{"formula": "Cu3Au-type HfIr₃", "case": "at 2 GPa", "xc": "DFT-r2SCAN", "V/N [Å³ per atom]": 15.2, "expt.": "HfIr3 (Pm-3m) at ambient pressure: volume 15.13 Å³/atom (diffraction)"}
{"formula": "rhombohedral KNa₂YCl₆", "sg": "R3, rhombohedral", "xc": "MACE-MPA-0 (machine-learned potential)", "V/N [Å³ per atom]": 29.7}
{"formula": "monoclinic ordered Al₀.₅Ga₀.₅B₂", "sg": "C2/m, monoclinic", "xc": "SevenNet-l3i5 (machine-learned potential)", "V/N [Å³ per atom]": 9.0}
{"formula": "CSe2", "sg": "P42/mnm", "xc": "rev-vdW-DF2", "V/N [Å³ per atom]": 30.5}
{"formula": "Ag2PdO2", "sg": "Immm", "case": "+2% biaxial strain in the (010) plane", "xc": "r2SCAN+rVV10", "V/N [Å³ per atom]": 13.7, "expt.": "unstrained Ag2PdO2 (Immm): volume 13.56 Å³/atom (diffraction)"}
{"formula": "orthorhombic Al₅PAs₃Sb", "sg": "Imm2, orthorhombic", "case": "Imm2 order with 40% unlike pairs", "xc": "DFT-r2SCAN", "V/N [Å³ per atom]": 23.6}
{"formula": "cubic Cd₃Dy", "sg": "Fm3̄m, cubic", "xc": "DFT-PBEsol", "remark": "not the ground state", "V/N [Å³ per atom]": 22.2}
{"formula": "monoclinic Ti₆C₃S₂", "sg": "C2/m, monoclinic", "case": "+1% biaxial strain in the (100) plane", "xc": "MACE-MPA-0 (machine-learned potential)", "V/N [Å³ per atom]": 13.3}
{"formula": "cubic Ti₆NiIn", "sg": "Pm3̄, cubic", "case": "at 1.5 GPa", "xc": "HISS", "V/N [Å³ per atom]": 16.0}
{"formula": "YBi", "sg": "Pm-3m", "xc": "rMS-RPBEl", "V/N [Å³ per atom]": 29.4}
{"formula": "tetragonal TeO₂", "sg": "P4̄2₁m, tetragonal", "xc": "r2SCAN+D3(BJ)", "remark": "doubtful", "V/N [Å³ per atom]": 16.9, "expt.": "TeO2 (P41212): volume 14.70 Å³/atom (diffraction)"}
{"formula": "trigonal In₄P", "sg": "P3̄m1, trigonal", "xc": "TM", "V/N [Å³ per atom]": 24.2}